Calculated properties

Task: estimate the PET-OMat-S (machine-learned potential) result for VK2I3F (space group Immm, no. 71).
Answer: volume 34 Å³/atom

Q: What does DFT-r2SCAN give for B2NP (space group P-4m2, no. 115) (at p = 4 GPa)?
A: The volume is 9 Å³/atom.

Task: estimate the DFT-r2SCAN result for GaHf2N (space group P63/mmc, no. 194) (under uniaxial strain of +1.5% in the [1-100] direction).
Answer: volume 15 Å³/atom

Q: What does HISS+SOC give for InGaAsSb (space group P4mm)?
A: The volume is 26 Å³/atom.

Q: What does DFT-PBEsol give for KSeO4 (space group P-1, no. 2)?
A: The volume is 18 Å³/atom.

Q: What does DFT-r2SCAN give for Au2CuY (space group P4/mmm, no. 123)?
A: The volume is 19 Å³/atom.

Q: What does DFT-r2SCAN give for Mg2CuPd (space group P4/mmm, no. 123)?
A: The volume is 16 Å³/atom.

Task: estimate the r2SCAN+D3(BJ) result for Hf2Ta3VC4 (space group C2).
Answer: volume 13 Å³/atom

Task: estimate the DFT-r2SCAN result for Ca3PBr3 (space group Pm-3m, no. 221).
Answer: volume 29 Å³/atom

Q: What does DFT-PBEsol give for ordered Ga0.5Al0.5As0.5Sb0.5 (space group P3m1, no. 156)?
A: The volume is 26 Å³/atom.

Q: What does HSEsol give for CrB-type ScSi (space group Cmcm)?
A: The volume is 18 Å³/atom.

Task: estimate the DFT-PBEsol result for ordered ScAl0.5In0.5O3 (space group P21/c, no. 14).
Answer: volume 11 Å³/atom

Q: What does mBEEF give for WNb2Mo3 (space group Cmmm)?
A: The volume is 16 Å³/atom.

Q: What does SevenNet-l3i5+D3(BJ) (machine-learned potential) give for ordered Cd0.25Mg0.75S0.75Se0.25 (space group Pmm2, no. 25)?
A: The volume is 24 Å³/atom.

Task: estimate the DFT-HSE06 result for WHf4 (space group I4/m, no. 87).
Answer: volume 21 Å³/atom

Q: What does DFT-r2SCAN give for AuMgSb (space group F-43m, no. 216)?
A: The volume is 23 Å³/atom.

Task: estimate the AM05 result for PdTaS2 (space group P-6m2, no. 187).
Answer: volume 17 Å³/atom

Task: estimate the BLYP result for alpha-diplatinum silicide ((100) biaxial strain, ε = +1.2%).
Answer: volume 17 Å³/atom
In experiments on unstrained Pt2Si (I4/mmm), the volume is 15.49 Å³/atom (diffraction).

Task: estimate the GAM result for CuSi (space group Immm, no. 71) (at p = 10 GPa).
Answer: volume 13 Å³/atom

Task: estimate the HSE12 result for RhIr3Mn2Ta2 (space group Fmmm, no. 69).
Answer: volume 15 Å³/atom

Task: estimate the PET-OMat-S (machine-learned potential) result for TlNaCu2Se2 (space group P-3m1).
Answer: volume 22 Å³/atom

Q: What does MACE-MPA-0 (machine-learned potential) give for TaAl2C3 (space group P-3m1, no. 164) ((10-10) biaxial strain, ε = +2%)?
A: The volume is 11 Å³/atom.

Q: What does DFT-r2SCAN give for SnAuLa (space group P63mc, no. 186) ((0001) biaxial strain, ε = +1%)?
A: The volume is 27 Å³/atom.

Q: What does DFT-HSE06 give for In2Ir (space group C2/m, no. 12) ((001) biaxial strain, ε = +3%)?
A: The volume is 21 Å³/atom.